Calculations on RhRu (P2/m, No. 10) (at the lattice parameters of RuCo) with AM05 yield a theoretical energy gap of 0.00 eV. With DFT (LDA), we obtain for AlGa4P2Sb3 (R3m, No. 160) (at the lattice parameters of Ga4AlP2As3) an average nearest-neighbor distance ⟨dNN⟩ of 2.344 Å and a mean Sb-site bond distance (CN = 4) of 2.463 Å. Calculations on O6V3Y (R3, No. 146) with PET-OMat-S (machine-learned potential) yield a single-crystal elastic constant C44 of 54.18 GPa. With PBE+D3(BJ), we obtain for NbScSe4 (P-6m2, No. 187) (remark: without LO-TO splitting) an ω_max(Γ) of 280 1/cm. With HSE06@PBE, we obtain for Ge3O8Si (Immm, No. 71) (-3% equibiaxial strain in (001), other strain components zero) a theoretical minimum vertical band gap of 4.711 eV. With DFT (LDA), we obtain for sphalerite (zinc(II) sulfide) a Poisson's ratio (Hill) of 0.317, a vL (polycrystal) of 5.490 km s⁻¹, a vt (polycrystal) of 2.842 km s⁻¹ and a θD from elastic constants of 355.2 K. As measured, ZnS (F-43m) has a Poisson's ratio of 0.29 (sphalerite, CVD material), a longitudinal speed of sound of 5.51 km/s (β), a transverse speed of sound of 2.78 km/s (from the shear modulus and density) and a Debye temperature of 315 K (cubic, 300 K). With DFT-PBEsol, we obtain for Ge2HfTi (Pmma, No. 51) a N(E) within ~0.2 eV of EF of 0.483 states/eV per atom. With DFT-r2SCAN, we obtain for CuNi (P-6m2) (on the lattice of PdNi) (remark: doubtful) a N(E) within ~0.2 eV of EF of 0.956 states/eV per atom and an electron spin polarization in an energy window around EF of -60.64 %. With DFT-PBEsol, we obtain for GeO4Si (Cmmm, No. 65) (+1.5% biaxial strain parallel to (001)) a strain energy of 4.665 meV atom⁻¹ and an average in-plane stress (σxx + σyy)/2 (tensile > 0) of 6.049 GPa. With PET-OMat-S (machine-learned potential), we obtain for LaAl4 (I4/mmm) an atomic volume of 21.3 Å³ per atom. With B3PW91, we obtain for rock-salt lead sulphide a theoretical energy gap of 1.35 eV. As measured, it has a band gap of 0.41 eV (bulk). Calculations on GeSnTe2 (R-3m, No. 166) (-0.8% biaxial strain parallel to (0001)) with PET-OMat-S (machine-learned potential) yield a strain energy of 0.233 meV atom⁻¹ and an average in-plane stress (σxx + σyy)/2 (tensile > 0) of -0.267 GPa. With DFT-PBE, we obtain for CN5Ti6 (C2/m, No. 12) (-1.5% biaxial strain parallel to (001)) a theoretical energy gap of 0.00 eV. With DFT-PBE, we obtain for PdNiP (P-62m) an atomic volume of 12.8 Å³ per atom. Calculations on Ba2O3Pd (Immm, No. 71) (+1.5% biaxial strain parallel to (001)) with DFT (LDA) yield an atomic volume of 17.0 Å³ per atom. Experimentally, unstrained Ba2O3Pd (Immm) has a volume of 17.39 Å³/atom (diffraction). With revPBE, we obtain for N5Sb3 (Cmcm, No. 63) an atomic volume of 15.1 Å³ per atom.